Simulation summary

Q: What does r2SCAN give for a (11-2) slab of CaEuTbNbO6 (P-1) (remark: 4f levels left out)?
A: The ionization potential (IP) is 2.50 eV.

Q: What does r2SCAN give for a (010) slab of Y2Rh3Ga9 (Cmcm)?
A: The WF is 3.74 eV.

Task: estimate the HSE06 result for Ho2O2(CN2) (P-3m1) (remark: 4f levels left out).
Answer: calculated electronic band gap 5.20 eV

Q: What does LDA give for BaIn2Bi (Cmcm)?
A: The atomic volume is 30.2 A^3/atom.

Q: What does r2SCAN give for Sc4As3S (Cmmm)?
A: The average interband ε_2 from 800 to 2500 nm is 3.97, the average C_abs/V of a small sphere in water (λ = 700–1350 nm) is 8.5 μm² per μm³ and the average C_abs/V of a small sphere in water (λ = 400–700 nm) is 12.2 μm² per μm³.

Task: estimate the G0W0 from r2SCAN result for MgAu2 (I4/mmm).
Answer: G0W0 electron lifetime at 2 eV 10.6 fs, electron IMFP at 2 eV (G0W0) 14.3 nm, electron IMFP at 5 eV (G0W0) 4.2 nm, quasihole lifetime at 2 eV from one-shot GW 12.1 fs and inelastic mean free path (IMFP) of 2 eV holes from G₀W₀ 9.6 nm

Q: What does r2SCAN give for the (21-30) surface of Sm3TiSb5 (P63/mcm)?
A: The WF is 3.64 eV.

Q: What does r2SCAN give for TaPd9Sn2 (P4/mmm)?
A: The atomic volume is 15.8 A^3/atom.

Q: What does r2SCAN give for alpha-gallium phosphate?
A: The bulk modulus K is 42 GPa.

Q: What does AMSET without the carriers' screening of phonons (r2SCAN's bands fitted to HSE06's, with spin-orbit coupling) give for MgZnSi2Sb4 (I-4)?
A: The AMSET-calculated hole mobility μ_h at 600 K is 250 cm2/V·s, the thermoelectric power from AMSET for 10¹⁹ holes/cm³ at 600 K is 322 uV/K, the μ_h (AMSET, 600 K, second-best axis) is 232 cm2/V·s, the polar optical phonon scattering rate of holes in the pure crystal at 600 K is 15.1 per ps, the fraction of hole scattering due to polar phonons in the pure crystal at 600 K is 83 % and the AMSET electrical conductivity at 600 K for a hole concentration of 10¹⁹ cm⁻³ is 215 S/cm.

Task: estimate the r2SCAN result for MnPd5 (P-62m) (remark: the magnetic order is undecided).
Answer: net spin moment 0.93 μB/atom

Task: estimate the r2SCAN result for MgZnTi2O6 (R3).
Answer: ρ_calc 4.55 g/cc, energy relative to competing phases 4 meV atom⁻¹ and E_coh 5.91 eV atom⁻¹

Task: estimate the r2SCAN+rVV10 result for Hf3Pd5 (P4/mmm).
Answer: ρ_calc 13.09 g/cc, energy relative to competing phases -4 meV atom⁻¹, E_coh 6.11 eV atom⁻¹ and electronic DOS g(E_F) 0.43 per eV per atom

Task: estimate the r2SCAN result for a (100) slab of Zr4NiCu (I422) (spin polarisation off).
Answer: γ_surf 1.90 J/m2

Task: estimate the AMSET without the carriers' screening of phonons (r2SCAN's bands fitted to HSE06's, with spin-orbit coupling) result for Zn5SeS4 (I-4m2).
Answer: fraction of electron scattering due to polar phonons in the pure crystal at 900 K 96 %, ratio of the maximum n-type power factor along the best axis to the worst-axis power factor at the same carrier concentration (AMSET, 900 K) 1.0, peak n-type thermoelectric power factor S²σ at 900 K along the most favorable axis, from AMSET 4.7 μW/(cm K²), electrical conductivity at an electron concentration of 10¹⁹ cm⁻³ and 900 K (AMSET) 70 S/cm and AMSET carrier mobility at an n-type doping level of 10¹⁹ cm⁻³ and T = 900 K 44 cm2/V·s

Q: What does evGW0 give for ZrGeTe4 (Cmc2_1)?
A: The calculated electronic band gap is 0.84 eV.
Measurements on it find an optical gap of 0.5 eV (roughly, an indirect gap, at room temperature, from a Tauc plot, on bulk flakes).

Task: estimate the HSE06 result for RaB6 (Pm-3m).
Answer: calculated E_g^dir 0.72 eV

Task: estimate the r2SCAN+rVV10 result for SrPtSi (P2_13).
Answer: bulk modulus K 90 GPa

Q: What does HSE06 give for silver ditungstate (P-1)?
A: The calculated E_g^dir is 2.94 eV.

Task: estimate the r2SCAN result for ScTe5 (P-1).
Answer: ρ_calc 5.37 g/cc, energy relative to competing phases 117 meV atom⁻¹ and E_coh 3.05 eV atom⁻¹

Task: estimate the r2SCAN+rVV10 result for a (011) slab of Mn2Pd5Sn (Pbam).
Answer: γ_surf 1.92 J/m2

Task: estimate the derived from Eliashberg theory (on r2SCAN's linear response, with PBEsol's spin-orbit correction) result for HfZr (P-6m2).
Answer: J_d (clean limit) 4.38 MA/cm²

Q: What does r2SCAN+rVV10 give for hafnium germanate (I4_1/amd)?
A: The bulk modulus K is 227 GPa.
Measurements on HfGeO4 (I41/a) find a bulk modulus of 242 GPa (high-pressure angle-dispersive powder X-ray diffraction).

Task: estimate the r2SCAN result for lanthanum diselenide (P2_1/c).
Answer: net spin moment 0.00 μB/atom